Simulation summary

## Pd5Zn (C2/m)
GGA-PBEsol results
density ρ: 11.54 g/cc
average distance from each atom to its closest neighbor: 2.713 Å
a-axis length: 4.721 Å
unit-cell edge length b: 8.193 Å
c-axis length: 4.719 Å
conventional unit-cell parameter β: 109.7 °

## GeH2Br2 (C2/m)
HSE results
conduction-band effective mass: 0.41 mₑ

## Fe2In (P-3m1), lattice fixed to that of Fe2Al
HSE results
magnetic moment per atom: 1.75 μ_B/atom

## MgHgS2 (Cm), (001) plane strained biaxially by -1%
GGA-PBEsol results
strain energy Es: 0.967 meV per atom
avg. in-plane stress (+ = tension): -0.627 GPa

## CsErS2 (R-3m)
Hartree-Fock results
maximum site-projected spin moment: 3.021 μB

## Be5Fe (F-43m), uniaxial strain ε = +3% along [001]
HSE results
calculated band gap: 0.00 eV

## H4CuO2Cl2 (Pmna), at 7.5 GPa
r2SCAN+SOC results
maximum site-projected spin moment: 0.661 μB
maximum absolute site-resolved orbital moment m_orb: 0.062 μB

## MnCr2GeS6 (R3), R3 ordered phase, 75% dissimilar pairs
PBEsol+DMFT results
maximum dynamically screened moment of a d shell in the paramagnetic state: 4.298 μB
largest instantaneous d-shell magnetic moment: 4.366 μB

## Mn2NiMg3 (P4/mmm)
BLYP results
calculated band gap: 0.00 eV

## rock-salt HgO (Fm-3m), at 12 GPa
MS2 results
cell volume per atom: 13.3 Å³ per atom
experimental value: HgO (Imm2) at ambient pressure: volume 16.13 Å³/atom (diffraction)

## Cd4PbS5 (R3m)
r²SCAN results
cell volume per atom: 27.2 Å³ per atom

## In7GaSe4S4 (P3m1), uniaxial strain ε = -1.5% along [0001]
rev-vdW-DF2 results
conduction-band effective mass: 0.09 mₑ